Simulation summary

- GaAsP2Te6 (R3): rVV10 Voigt–Reuss–Hill shear modulus 10.70 GPa, Young's modulus (Voigt–Reuss–Hill average) 27.99 GPa, single-crystal elastic constant C11 48.67 GPa, single-crystal elastic constant C12 23.21 GPa, single-crystal elastic constant C13 14.54 GPa
- TiSn3S8 (R-3m), +2% uniaxial strain along [1-100]: DFT (LDA) calculated minimum direct energy gap 0.450 eV
- CdCoSeTe (Cm), fixed CdMnSeTe cell: DFT-PBEsol mean NN distance 2.508 Å, ⟨d_NN⟩ (Co site, 4-fold coordination) 2.556 Å
- Ge3N4 (I-43d): rVV10 (remark: doubtful: it includes the strain energy of another functional's geometry) ΔH_f 0.07 eV per atom; vs experiment: Ge3N4 (phase not stated): formation enthalpy = -15.7 kcal/mol (298 K)
- GaBNP (P3m1): rev-vdW-DF2 electronic DOS in a window of about ±0.2 eV centered on the Fermi energy 0.230 states/eV per atom
- EuPd2Ge2 (P4/nmm), under an applied pressure of 4 GPa: DFT-PBE volume strain ε_V -3.816 %
- CuMnO2 (P-1): DFT-PBE lattice constant a 2.888 Å, b-axis length 3.183 Å, c-axis length 5.928 Å, density ρ 5.278 g cm⁻³, mean NN distance 1.868 Å, minimum first-shell distance around Cu 1.848 Å; vs experiment: a = 5.575, b = 2.88, c = 5.893 Å (triclinic distorted delafossite, C-1 setting, 2 K, neutron powder diffraction, on the paper's own axes); CuMnO2 (crednerite, C2/m): density = 5.34 g/cm³
- TiHf2VO8 (P2): DFT-PBEsol magnetic moment 0.08 μB/atom
- V2O5, two-dimensional crystal, uniaxially strained by +2.4% along a shortest lattice vector, transverse dimensions unchanged: DFT-PBE (remark: doubtful) hole effective mass (harmonic mean over directions) 4.820 mₑ
- HfZrN2 (P4/mmm): DFT-PBE ρ × λ (directional average) 6.635 10⁻¹⁶ Ω m², (ρλ)_ab 6.637 10⁻¹⁶ Ω m², product of resistivity and electron mean free path along the c direction 6.632 10⁻¹⁶ Ω m², polycrystalline Poisson's ratio ν (Hill average) 0.255, polycrystalline P-wave velocity 6.675 km/s, transverse elastic wave velocity in the polycrystal 3.827 km/s
- Ni2HfTiO6 (R3): RPBE magnetic moment 0.40 μB/atom
- Zn4NSbBr2 (I-4m2): PET-OMAD-S (machine-learned potential) lowest zone-center optical phonon frequency (negative if imaginary) -244.0 cm⁻¹
- K2PtSeS (Pmmm), under biaxial strain of -2.4% in the (001) plane: DFT (LDA) cell volume per atom 23.1 A^3/atom
- MnFe2Co (Cmmm), under biaxial strain of +3% in the (100) plane: SCAN electronic DOS in a window of about ±0.2 eV centered on the Fermi energy 0.744 states/eV per atom, average v_F 3.485 10⁵ m/s, spin polarization P close to the Fermi level 14.64 %, largest atomic spin magnetic moment 2.583 μ_B
- NaLuAl4 (Pm): PET-MAD-S 1.6 (machine-learned potential) (remark: doubtful: it relaxed to a cell whose proportions differ from the given one's by over 8%) cell volume per atom 20.4 A^3/atom
- MnGa2O4 (Fd-3m), +3% [110] uniaxial strain: MACE-MPA-0+D3(BJ) (machine-learned potential) strain energy E_s 4.723 meV atom⁻¹, uniaxial stress σ (positive in tension) 4.541 GPa